DFT results

Formula & Symmetry & System & experiment & Method & Remark & Result \\
\hline
cubic GeTe & Fm-3m & - & GeTe (R3m): formation enthalpy -32.64 kJ/mol (298 K) & MS2 & - & formation energy -0.08 eV/atom \\
ordered In0.5Ga0.25Al0.25Sb & P3m1 & biaxially strained by +2.4% in the (0001) plane, cell otherwise fixed & - & PET-MAD-S 1.6 (machine-learned potential) & - & lowest optical phonon at the zone centre (negative if imaginary) 31.70 cm⁻¹ \\
ZrAl3 & Pm-3m & with the lattice vectors of RhAl3 & - & WC & - & density of states within about 0.2 eV of the Fermi level 0.375 states/eV per atom; mean Fermi velocity 8.046 10⁵ m/s \\
Rh3Pb2Se2 & R-3m & at 2 GPa & Rh3Pb2Se2 (R-3m) at ambient pressure: a = 5.724 Å (X-ray diffraction), density 10.63 g/cm³ (directly measured, not X-ray) & GGA-PBEsol & - & lattice constant a 5.686 Å; lattice constant c 14.30 Å; density 10.96 g/cm³; mean distance to the nearest neighbour 2.541 Å; shortest distance from Rh to its first shell of neighbours 2.410 Å; longest distance from Rh to its first shell of neighbours 2.410 Å \\
Ag2InTaO5 & P4mm & - & - & CHGNet 0.3.0 (machine-learned potential) & without LO-TO splitting & highest zone-center phonon 819 cm-1 \\
Fe2B & I4/mcm & NM calculation & Fe2B (I4/mcm): density 7.43 g/cm³; Fe2B (tetragonal, I4/mcm): a = 5.109 Å & DFT-LDA & - & lattice constant a 4.897 Å; lattice constant c 4.063 Å; density 8.350 g/cm³; mean distance to the nearest neighbour 2.077 Å \\
In3GaP4 & P-4m2 & -1.6% biaxial strain in the (001) plane & - & PBE+D3 & - & energy relative to the unstrained cell 4.063 meV/atom; mean in-plane stress, positive in tension -1.578 GPa \\
MgHgZnTe3 & Cm & - & - & r²SCAN & - & mean distance from the Mg site to its 4 nearest neighbours 2.787 Å \\
MnTe & Fm-3m & - & MnTe (hexagonal NiAs type, P63/mmc): ordered moment 4.8 μB (for Mn, neutron diffraction) & GGA-PBEsol & not the ground state & density of states within about 0.2 eV of the Fermi level 0.743 states/eV per atom; mean Fermi velocity 5.184 10⁵ m/s; spin polarisation near the Fermi level -37.48 %; largest spin moment on one atom 3.893 μB \\
BaLiAgGeSe4 & I-4 & uniaxial strain ∥ [001]: +1% & - & r²SCAN & - & volume 26.5 Å³/atom \\
HfZr2MoC2N2 & Cm & - & - & MACE-MPA-0 (machine-learned potential) & - & volume 12.2 Å³/atom \\
Al2B2N3P & P-6m2 & - & - & PBE+D3(BJ) & - & volume 12.7 Å³/atom \\
Pb5CdTe6 & C2/m & +1.5% uniaxial strain along [010] & - & GGA-PBE & - & volume 34.4 Å³/atom \\
InB5N6 & Amm2 & - & - & DFT-LDA & - & calculated band gap 0.32 eV \\
Ba3AsPO8 & R3m & - & - & r²SCAN & - & hole mass (harmonic mean over directions) 2.718 m_e \\
ordered Mg0.25Zn0.75O & P3m1 & uniaxial strain ∥ [1-100]: +1.6% & Mg0.25Zn0.75O (alloy, P63mc): band gap 3.83 eV (film, optical absorption) & WC & - & calculated band gap 1.31 eV \\